Computed values

Crystal & Space group & Case & Functional & Remark & Result & observed \\
\hline
Cs₂RbAsF₆ & Fm-3m, No. 225 & - & PBEsol & - & formation enthalpy -2.55 eV/atom & - \\
ordered La₄YSbSe₀.₅S₁.₅ & C2/m, No. 12 & - & r²SCAN & - & formation enthalpy -1.30 eV/atom & - \\
ordered AlP₀.₄As₀.₆ & I-4m2, No. 119 & - & GFN1-xTB (tight binding) & - & lowest optical phonon frequency at Γ (imaginary shown as negative) 53.68 cm-1 & - \\
Xe & P63/mmc & - & rVV10 & - & average volume per atom 54.3 Å³ per atom & - \\
NiO & Fm-3m, No. 225 & - & rev-vdW-DF2 & - & theoretical bandgap energy 0.00 eV & band gap 4.3 eV (rocksalt (cubic)) \\
ordered Sn₀.₅Si₀.₅O₂ & P312, No. 149 & P312 order with 88% unlike pairs & HSE06 & - & density 2.981 g cm⁻³; mean NN distance 1.675 Å; unit-cell edge length a 5.378 Å; lattice parameter c 18.75 Å & - \\
ordered EuS₀.₅Te₀.₅ & P4/mmm, No. 123 & - & r²SCAN & - & formation enthalpy -2.12 eV/atom & - \\
ordered Zn₀.₄Cd₀.₆S₀.₆Se₀.₄ & R3m, No. 160 & - & HSE06 & - & theoretical bandgap energy 1.60 eV & - \\
SbSe₂ & C2/m, No. 12 & - & HSE06+D3 & - & average volume per atom 27.5 Å³ per atom & - \\
Co2AlGe & Fm-3m & - & r²SCAN & - & density of states within about 0.2 eV of the Fermi energy 0.269 states/eV per atom; mean magnitude of the group velocity on the Fermi surface 7.181 10⁵ m/s; spin polarization ratio near the Fermi energy 44.57 %; Voigt–Reuss–Hill shear modulus 97.01 GPa; E_VRH 250.2 GPa; C11 297.2 GPa & - \\
CuPdNi₂Al₂ & Amm2, No. 38 & - & MACE-MPA-0 (machine-learned potential) & - & Voigt–Reuss–Hill shear modulus 60.34 GPa; E_VRH 159.4 GPa; Poisson's ratio (Hill) 0.321; aggregate compressional wave velocity VP 5.552 km/s; shear sound speed (polycrystalline) 2.852 km/s; Debye temperature from elastic constants 407.2 K & - \\
RbBe₄As₃ & P4/mmm, No. 123 & - & r2SCAN+SOC & - & hole conductivity effective mass (directional harmonic mean) 0.265 m₀ & - \\
rutile HfO2 & P42/mnm & - & PBEsol & - & incompressibility 229 GPa & HfO2 (PbCl2 type, Pnma): bulk modulus 340 GPa \\
C2H6Cl5SeTa & Cmc21 & - & HSE06+D3 & - & theoretical smallest valence-to-conduction band gap at the same k-point 3.315 eV & - \\
MgCdHg2Se4 & P3m1 & -1% biaxial strain in the (0001) plane & PET-OMAD-S (machine-learned potential) & - & average volume per atom 27.7 Å³ per atom & - \\
Zn₂SiO₄-II & - & -1% uniaxial strain along [001] & PBEsol & - & lowest optical phonon frequency at Γ (imaginary shown as negative) 102.7 cm-1; average high-frequency dielectric constant 3.476; n_avg (long-wavelength limit, mean over directions) 1.864; double refraction (ne − no) -0.029 & unstrained Zn2SiO4 (willemite, R-3): refractive index 1.691 (at 589 nm), size of the birefringence 0.03 (at 589 nm) \\
Sc₄ZrAg & P4/mmm, No. 123 & +1.6% biaxial strain in the (001) plane & r²SCAN & - & lattice strain Δd/d0 of the (001) planes -1.879 % & - \\
C₂₀H₁₉NO₄ & P-1, No. 2 & -1.2% biaxial strain in the (010) plane & r2SCAN+D3(BJ) & - & theoretical smallest valence-to-conduction band gap at the same k-point 2.115 eV & - \\
Ru₃Al₄ & R-3m, No. 166 & - & HSE06 & doubtful: it includes the strain energy of another functional's geometry & formation enthalpy -0.66 eV/atom & - \\
ZrPt₆Ag & P4/mmm, No. 123 & - & r²SCAN & - & average volume per atom 16.0 Å³ per atom & - \\
Sr₂Cr₃As₂O₂ & I4/mmm, No. 139 & spins alternating (100) planes & HSE06 & - & maximum spin magnetic moment on a single atom 3.492 μB & Sr2Cr3As2O2 (I4/mmm): ordered moment 3.34 μB (for Cr, neutron powder diffraction) \\
CaPt₃Si₂ & P6/mmm, No. 191 & - & BLYP & - & average volume per atom 18.5 Å³ per atom & - \\
ZrPt₃S₈ & P-3m1, No. 164 & - & r2SCAN+D3(BJ) & - & me* 0.63 m₀ & - \\
NbCo₂Si & Fm-3m, No. 225 & - & HSE06 & - & net magnetization 0.75 Bohr magnetons per atom & - \\
In2Ga5N7 & R3m & - & GFN1-xTB (tight binding) & - & average volume per atom 14.0 Å³ per atom & - \\
Zr4V5 & I4/mmm & no spin & HSE06 & - & density of states within about 0.4 eV of the Fermi energy 1.100 states/eV per atom & - \\
C₂H₂N₄O₁₂ & P2₁/c, No. 14 & - & HSE06+D3(BJ) & - & theoretical bandgap energy 5.94 eV & - \\
HfZr₂Pd₄As₄ & Pm, No. 6 & +0.75% uniaxial strain along [001] & HSE06 & doubtful: the average over energy may be far from the value at the Fermi level itself, and can even change the other way & density of states within about 0.4 eV of the Fermi energy 0.117 states/eV per atom & - \\
AlGaWO6 & P-31c & - & rMGGAC & - & hole conductivity effective mass (directional harmonic mean) 1.069 m₀ & - \\
TaRu₃ & Pm-3m, No. 221 & on the lattice of VRu3 & r²SCAN & - & incompressibility 414 GPa & - \\
Ni₂N & P4₂/mnm, No. 136 & - & PET-OMat-S (machine-learned potential) & - & average volume per atom 9.8 Å³ per atom & - \\
HfCo₇ & P-6m2, No. 187 & - & PBEsol & - & net magnetization 1.07 Bohr magnetons per atom & HfCo7 (hexagonal): saturation moment per atom 0.997 μB \\